DFT results

Compound & Space group & Theory & V/N [Å³ per atom] & lab value \\
\hline
La6SnGe2 & Immm & r2SCAN meta-GGA & 31.7 & - \\
monoclinic Sn3Hg2S8 & C2/m, #12 & r2SCAN+rVV10 & 23.1 & - \\
K2AgAlAs2 & Ibam & r2SCAN+rVV10 & 24.7 & - \\
tetragonal AlNi12Ti3 & P4/mmm, #123 & r2SCAN meta-GGA & 11.3 & - \\
orthorhombic Bi3AuBa3 & Imm2, #44 & r2SCAN+rVV10 & 38.0 & - \\
monoclinic TaCr2Na2Se6 & C2/m, #12 & r2SCAN meta-GGA & 22.9 & - \\
V6Ga5 & P63/mmc & r2SCAN meta-GGA & 14.3 & - \\
trigonal Al2Ca2Se5 & P-3m1, #164 & r2SCAN+rVV10 & 25.7 & - \\
tetragonal GaZnNi2 & P4/mmm, #123 & r2SCAN meta-GGA & 11.7 & - \\
SrFe2O4 & P21/m & r2SCAN+U & 12.5 & SrFe2O4 (P21/c): volume = 14.32 Å³/atom (diffraction) \\
KMnIrP2 & I-4m2 & r2SCAN meta-GGA & 19.8 & - \\
Ti5RhIr4 & P4/mmm & r2SCAN meta-GGA & 14.8 & - \\
tetragonal AlCu7La2 & P-4m2, #115 & r2SCAN meta-GGA & 17.4 & - \\
triclinic NpTlH2Br8 & P-1, #2 & r2SCAN+rVV10 & 31.5 & - \\
tetragonal FeW4V5 & P4/mmm, #123 & r2SCAN meta-GGA & 14.1 & - \\
tetragonal CrWTa2 & P4/mmm, #123 & r2SCAN meta-GGA & 15.9 & - \\
orthorhombic K3ZnNO3Cl4 & Pnma, #62 & r2SCAN meta-GGA & 22.4 & volume = 22.64 Å³/atom (293 K, diffraction) \\
KCuFeS2 & I-4m2 & r2SCAN meta-GGA & 19.8 & - \\
triclinic C16H14N4O2 & P-1, #2 & r2SCAN+rVV10 & 9.3 & - \\
monoclinic In4Ba3Ge2 & C2/m, #12 & r2SCAN meta-GGA & 33.0 & - \\
tetragonal AuCo2V2 & P4/mbm, #127 & r2SCAN meta-GGA & 12.8 & - \\
Ni8GaAs2 & Immm & r2SCAN meta-GGA & 11.6 & - \\
hexagonal Co7Sm2B3 & P6/mmm, #191 & r2SCAN meta-GGA & 11.8 & volume = 12.03 Å³/atom (diffraction) \\
YbInBr3 & Cmcm & r2SCAN+rVV10 & 31.4 & - \\